Calculated properties

Calculations on CSi3 in P3m1, no. 156 with PBEsol yield a DOS near EF (about ±0.2 eV) of 0.151 states/eV per atom. With PBE, we obtain for CuPt-ordered InGaAs2 in R3m (-1% biaxial strain in the (0001) plane) a V/N of 26 Å³ per atom. Calculations on SiGe in P3m1, no. 156 (-0.8% biaxial strain in the (0001) plane) with PBEsol (remark: without LO-TO splitting) yield a highest optical phonon frequency at Γ of 485 cm^-1. As measured, Si0.5Ge0.5 (diamond-type random alloy, Fd-3m) has a highest zone-centre phonon of 490 cm⁻¹ (film, 300 K, Raman scattering). With PET-OMAD-S (machine-learned potential), we obtain for Nb2V2CN3 in Cm, no. 8 (-2% uniaxial strain along [001]) an energy relative to the unstrained structure of 4.382 meV per atom and a σ (uniaxial, tension positive) of -7.237 GPa. With LDA, we obtain for ZrTiSi2 in Cmmm a DOS near EF (about ±0.2 eV) of 0.534 states/eV per atom. With HSE06@PBE, we obtain for Li2TaNbO6 in C2, no. 5 (+2% biaxial strain in the (100) plane, other dimensions held) a calculated minimum direct band gap of 5.912 eV. Calculations on Sc6GaN7 in Immm, no. 71 (-1% biaxial strain in the (100) plane) with PET-MAD-S 1.6 (machine-learned potential) yield an energy relative to the unstrained structure of 3.328 meV per atom and a mean in-plane stress σ∥ (positive = tensile) of -4.920 GPa. With PBEsol, we obtain for InAuSb2 in P3m1, no. 156 (on the lattice of InGaSb2) a DOS near EF (about ±0.2 eV) of 0.813 states/eV per atom. With GFN1-xTB (tight binding), we obtain for PbBi2Te4 in I-4m2, no. 119 a lowest optical phonon frequency at Γ (imaginary shown as negative) of -94.15 cm^-1. With r2SCAN, we obtain for a sheet of SnPtS2Se2 (+2% uniaxial strain in its plane, at right angles to a shortest lattice vector, other dimensions held) (remark: doubtful) an electron affinity of 4.6 eV. With PET-MAD-S 1.6 (machine-learned potential), we obtain for TaNbC2 in C2/m (C2/m order) a V/N of 11 Å³ per atom. With PET-OMat-S (machine-learned potential), we obtain for Pb2HgSe3 in P-3m1, no. 164 (remark: without LO-TO splitting) a highest optical phonon frequency at Γ of 147 cm^-1. Calculations on In2GaPAs2 in P-4m2, no. 115 (+2% biaxial strain in the (001) plane) with PBEsol yield a V/N of 26 Å³ per atom. Calculations on In3GaP2As2 in R3m with r2SCAN yield a bulk modulus K of 66 GPa. With PET-OMat-S (machine-learned potential), we obtain for Sn5S4Se in I4/mmm, no. 139 a formation energy of -0.4 eV per atom. With CHGNet 0.3.0 (machine-learned potential), we obtain for a sheet of SnSSe (-2% biaxial strain in its plane) (remark: without LO-TO splitting) a highest optical phonon frequency at Γ of 258 cm^-1. Calculations on MgGeSn2N4 in I-4, no. 82 with PET-MAD-S 1.6 (machine-learned potential) (remark: without LO-TO splitting) yield a highest optical phonon frequency at Γ of 682 cm^-1. Calculations on Hf3ZrO8 in P-42m with PBEsol (remark: doubtful) yield a harmonic average of the effective mass of holes over crystal directions of 1.691 m_0. Calculations on ScB3O6 in C2 with MACE-MPA-0 (machine-learned potential) (remark: without LO-TO splitting) yield a highest optical phonon frequency at Γ of 1413 cm^-1. With PBE+U, we obtain for NaCr4AgO8 in Pmmn, no. 59 a highest spin magnetic moment among all atomic sites of 2.940 μB. Calculations on SnSiGe2 in Pmm2, no. 25 with r2SCAN0 (remark: doubtful: the step to a band edge, which was taken from another method's bands, may not hold here) yield a calculated minimum direct band gap of 1.407 eV. With PBE, we obtain for cubic ScPb2TaO6 a formation energy of -2.3 eV per atom. With revPBE, we obtain for marcasite-type RuSb2 in Pnnm (remark: doubtful: the gap is so narrow that the bands may be crossed or inverted) a calculated VBM–CBM gap of 0.0 eV. In experiments on it, the band gap is 0.3 eV (powder, 300 K, thermal activation of conductivity). Calculations on LiGaBr4 (lithium tetrabromogallate) in Cmmm, no. 65 with PBE+D3(BJ) (remark: doubtful) yield an average ε∞ of 4.723 and an isotropically averaged refractive index n(λ → ∞) of 2.173. Calculations on Cd3Zn3SSe5 in P3m1, no. 156 with WC yield a harmonic average of the effective mass of holes over crystal directions of 0.328 m_0. With PBEsol, we obtain for MoZrS4 in Cmmm, no. 65 a V/N of 20 Å³ per atom. Calculations on an ultrathin sheet of GeP (germanium monophosphide) (+1.2% biaxial strain in its plane) with HSE06@PBE yield a valence band maximum below the vacuum level of 6.0 eV. Calculations on LuGa2AlO6 in Cm (+3% biaxial strain in the (001) plane) with PBE+D3(BJ) yield a calculated minimum direct band gap of 2.089 eV. With HSE06, we obtain for tetragonal barium tin tetrafluoride (-1.6% biaxial strain in the (001) plane) a calculated minimum direct band gap of 4.593 eV. With optB86b-vdW, we obtain for an ultrathin sheet of MnFeP2O6 (remark: doubtful: the smearing may have much effect on the result) a work function Φ of 6.3 eV. Calculations on InGaPAs in P-4m2, no. 115 with GFN1-xTB (tight binding) yield a V/N of 25 Å³ per atom. With PBE+SOC, we obtain for Se (elemental selenium) in Pm-3m, no. 221 (+3.6% biaxial strain in the (001) plane) (remark: doubtful) a mean Fermi velocity ⟨vF⟩ of 13.07 10⁵ m/s and an energy relative to the unstrained structure of 23.24 meV per atom.